When the point defect N_O (site 4 of 4) in Ru3IrO8 (P2/m) (dopant: N, 12.5%) is calculated with LDA, the density of electronic states g(E) within roughly 0.4 eV on either side of the Fermi level is 0.570 states/eV per atom.
We ran PW91 on a 2D slab of NbWTe4 (remark: doubtful) and found that its density of electronic states g(E) within roughly 0.4 eV on either side of the Fermi level is 0.549 states/eV per atom.
We ran PBE on full-Heusler Co2FeAl and found that its density of electronic states g(E) within roughly 0.4 eV on either side of the Fermi level is 0.413 states/eV per atom and its maximum site-projected spin moment is 2.745 μB. Experiment gives CoFe0.5Al0.5 (Pm-3m) an ordered moment of 2.68 μB (film, 10 nm, for Fe, 300 K, XMCD sum rules).
When TaNbCN (P3m1) ((0001) biaxial strain, ε∥ = -0.5%) is calculated with PBE+rVV10L, the density of electronic states g(E) within roughly 0.4 eV on either side of the Fermi level is 0.386 states/eV per atom.
We ran PBE on the point defect Pt_Ti in CuTi2S4 (I41/amd) (substitution level 1/8) and found that its density of electronic states g(E) within roughly 0.4 eV on either side of the Fermi level is 0.451 states/eV per atom.
When Si5Ge2Sn3 (Cm) is calculated with SCAN, the density of electronic states g(E) within roughly 0.4 eV on either side of the Fermi level is 0.078 states/eV per atom.
We ran GFN1-xTB (tight binding) on Si2GeC (P-4m2) and found that its density of electronic states g(E) within roughly 0.4 eV on either side of the Fermi level is 0.113 states/eV per atom.
When In2NP (P3m1) is calculated with LDA, the density of electronic states g(E) within roughly 0.4 eV on either side of the Fermi level is 0.120 states/eV per atom.
When the point defect Va_Rh× in RhCuAl4 (I422) (cell size N_atoms = 24) is calculated with PW91, the density of electronic states g(E) within roughly 0.4 eV on either side of the Fermi level is 0.418 states/eV per atom.
We ran PBE on the point defect Nb_Ti× in TiNbCo4 (F-43m) (cell size N_atoms = 24) and found that its density of electronic states g(E) within roughly 0.4 eV on either side of the Fermi level is 1.456 states/eV per atom, its spin polarisation near the Fermi level is -6.93 %, its net spin magnetization integrated over the cell is 4.334 μB and its maximum site-projected spin moment is 0.294 μB.
We ran RPBE on a neutral Ru vacancy in WRu (P-6m2) (36-atom cell) and found that its density of electronic states g(E) within roughly 0.4 eV on either side of the Fermi level is 0.873 states/eV per atom.
When the point defect As_S in Pt2SSe2Te (P3m1) (substitution level 1/4) is calculated with PBE+D3(BJ), the density of electronic states g(E) within roughly 0.4 eV on either side of the Fermi level is 0.279 states/eV per atom.
We ran LDA on face-centered cubic Au and found that its density of electronic states g(E) within roughly 0.4 eV on either side of the Fermi level is 0.303 states/eV per atom.
When the point defect Si_N in B1 InN (dopant: Si, 12.5%) is calculated with r²SCAN (remark: doubtful), the density of electronic states g(E) within roughly 0.4 eV on either side of the Fermi level is 0.248 states/eV per atom.
We ran PBE on the point defect O_N in TiTaCN (R3m) (substitution level 1/7) and found that its density of electronic states g(E) within roughly 0.4 eV on either side of the Fermi level is 0.336 states/eV per atom.
When LuYIr6C4 (P6/mmm) is calculated with revPBE, the density of electronic states g(E) within roughly 0.4 eV on either side of the Fermi level is 0.474 states/eV per atom.
When the point defect Va_Ge× (10-fold site) in Nb5Ge3 (Fmmm) (cell size N_atoms = 32) is calculated with LDA, the density of electronic states g(E) within roughly 0.4 eV on either side of the Fermi level is 0.483 states/eV per atom.
We ran PBEsol on a neutral Mg vacancy in half-Heusler MgCuBi (F-43m) (24-atom cell) and found that its density of electronic states g(E) within roughly 0.4 eV on either side of the Fermi level is 0.217 states/eV per atom.
When SiC (11-20) (P63/mmc) (5.7 Å thick layer) is calculated with PBEsol (remark: doubtful), the density of electronic states g(E) within roughly 0.4 eV on either side of the Fermi level is 0.077 states/eV per atom.
When ZnGePAs (R3m) is calculated with LDA, the density of electronic states g(E) within roughly 0.4 eV on either side of the Fermi level is 0.230 states/eV per atom.
We ran LDA on Ti2TaWCo8 (P3m1) and found that its density of electronic states g(E) within roughly 0.4 eV on either side of the Fermi level is 1.498 states/eV per atom, its spin polarisation near the Fermi level is -6.24 % and its maximum site-projected spin moment is 0.724 μB.
When the point defect Sb_Si (site 4 of 8) in ZrTi2TaSi8 (Pmm2) (dopant: Sb, 6.25%) is calculated with PBEsol, the density of electronic states g(E) within roughly 0.4 eV on either side of the Fermi level is 0.403 states/eV per atom.
When Si8C7Ge (Pm) is calculated with PBEsol, the density of electronic states g(E) within roughly 0.4 eV on either side of the Fermi level is 0.073 states/eV per atom.
We ran GFN1-xTB (tight binding) on the point defect Va_Se× in ZrSSe (P-6m2) (cell size N_atoms = 24) (remark: doubtful: it relaxed to a cell whose proportions differ from the given one's by over 8%) and found that its density of electronic states g(E) within roughly 0.4 eV on either side of the Fermi level is 0.652 states/eV per atom.